## Mg3P2 (Pn-3m), (111) surface, 6.9 Å film
DFT (r2SCAN) results
IP: 4.2 eV

## LiLa2TaO6 (P21/c), (010) surface, 11.5 Å film
DFT-PBEsol results
electron affinity: 2.1 eV

## ScBi₂SbTe₆, Cd substituting for Bi (site 2 of 2) in a sheet, 1 out of 4
DFT-PBE results
theoretical largest spacing between adjacent energy levels near the Fermi level: 1.082 eV
theoretical highest occupied to lowest unoccupied eigenvalue gap: 0.000 eV

## ZrHfTiGeO8 (Pm)
DFT (r2SCAN) results
theoretical Eg: 3.9 eV

## TaMoSe4 (P-3m1), P substituting for Se (site 2 of 4), 1 in 24
r²SCAN+D3(BJ) results
unit-cell parameter a: 3.377 Å
cell length c: 25.80 Å
mean distance between the dopant and its 3 nearest neighbours: 2.430 Å
volume change per atom: -0.314 %

## rhombohedral BiInSe₃ (R3m, #160), ultrathin sheet, 3-layer slab
PBE+D3(BJ) results
remark: doubtful
electron affinity: 4.5 eV

## HfSeTe (P3m1), sheet, 3 layers
DFT-PBE results
remark: doubtful
work function φ: 4.8 eV

## body-centered cubic Ti
MACE-MPA-0 (machine-learned potential) results
cell volume per atom: 17 A^3/atom
measured: volume = 17.68 Å³/atom (298 K, diffraction)

## trigonal ordered Sn₀.₅Si₀.₅C (P3m1, #156), neutral C vacancy (site 4 of 6), calculated in a cell of 36 atoms
DFT (r2SCAN) results
remark: doubtful
net μ_spin per cell: 0.124 μ_B
maximum local spin moment: 0.048 μ_B

## trigonal PtSeTe (P3̄m1, #164), (101̄0) surface plane, t_film = 6.8 Å
PET-OMAD-S (machine-learned potential) results
γ_surf: 0.5 J/m²

## rhombohedral InGaO₃ (R32, #155)
DFT-PBE results
cell volume per atom: 12 A^3/atom
measured: InGaO3 (P63/mmc): volume = 11.42 Å³/atom (diffraction)

## tetragonal ordered Sn₀.₅Si₀.₅O₂ (I4̄, #82), (100) surface plane, t_film = 10.5 Å
PBE+D3(BJ) results
remark: doubtful: it includes the strain energy of another functional's geometry
γ_surf: 0.8 J/m²

## MgZnGeSiN4 (P1)
HSE06@PBE results
theoretical Eg: 4.4 eV

## monoclinic Bi₃SbS₂Te₄ (Cm, #8)
PET-OMat-S (machine-learned potential) results
remark: doubtful: it relaxed to a cell whose proportions differ from the given one's by over 8%
G_VRH: 6.11 GPa
polycrystalline Young's modulus (Hill): 15.61 GPa

## hexagonal AgCuAl₂O₄ (P6̄m2, #187)
SevenNet-l3i5 (machine-learned potential) results
remark: without LO-TO splitting
highest optical phonon frequency at Γ: 729 cm⁻¹

## hexagonal TaSSe (P6₃mc, #186), ultrathin sheet, 1L
PBE+D3(BJ) results
remark: doubtful
work function φ: 5.7 eV